DFT results

Compound & Symmetry & System & experimental value & Method & Remark & Result \\
\hline
AlLi2BSe4 & I-4 & - & - & r2SCAN meta-GGA & - & elastic Debye temperature 307.4 K \\
CoCu2Ca2O2S2 & I4/mmm & - & - & HSE06 hybrid DFT & - & calculated band gap 0.00 eV \\
α-CW2 & P-3m1 & - & CW2 (L'3 type, hexagonal, P63/mmc): Young's modulus = 419.72 GPa & SevenNet-0 (machine-learned potential) & - & shear modulus (Hill average) 56.17 GPa; Young's modulus (Hill average) 158.8 GPa; elastic constant C11 363.5 GPa; elastic constant C12 243.0 GPa; elastic constant C13 289.5 GPa; elastic constant C33 432.6 GPa \\
In3Sb2As & I4/mmm & under uniaxial strain of +0.8% in the [110] direction & - & PET-OMat-S (machine-learned potential) & - & volume 27.5 Å³ per atom \\
ordered Ba1.5Sr0.5FeO3 & C2 & - & - & MACE-MPA-0 (machine-learned potential) & without LO-TO splitting & highest zone-center phonon 409 cm⁻¹ \\
SnBePb2Te4 & P2/m & - & - & r2SCAN meta-GGA & - & formation energy -0.20 eV per atom \\
β-tellurium dioxide & Pbca & biaxial ε∥ = -3%, (001) plane & unstrained TeO2 (Pbca): optical gap = 3.7 eV (optical absorption) & DFT-LDA & - & calculated band gap 2.14 eV \\
β-O & R-3m & +2% biaxial strain in the (0001) plane, other dimensions held & - & rVV10 & - & largest spin moment on one atom 0.646 μB; energy relative to the unstrained cell 0.434 meV/atom; mean in-plane stress, positive in tension 0.181 GPa \\